First-principles data

Al4CoRhRu2 (space group P4/mmm) by LAK → electronic density of states near the Fermi level (within about 0.4 eV) 0.358 states/eV per atom
BiSbAs2O8 (space group Pm) by LDA (remark: doubtful: it includes the strain energy of another functional's geometry) → formation energy from the elements -1.59 eV per atom
Mn2FeGe (space group Ama2), (100) surface, 6.2 Å film by PET-OMat-S (machine-learned potential) → specific surface energy 1.64 J/m2
BiSbSe2Te (space group P2/m), 2D form, 2L by PBE+D3(BJ) → CBM depth below vacuum 4.73 eV
TaYSe6 (space group Pm) by r2SCAN (remark: doubtful: it includes the strain energy of another functional's geometry) → formation energy from the elements -0.98 eV per atom
B3 MgS by PET-OMat-S (machine-learned potential) → V/N 23.1 A^3/atom [measured: MgS (Fm-3m): volume = 17.61 Å³/atom (diffraction)]
IrTiSi2(100) slab (space group Pmn21), 3.9 Å thick by PBE → work function 4.68 eV
Mg4Ge4SN7 (space group P1), far pair by optB86b-vdW (remark: doubtful: it includes the strain energy of another functional's geometry) → binding energy Eb of the defect pair (negative for attraction) -0.406 eV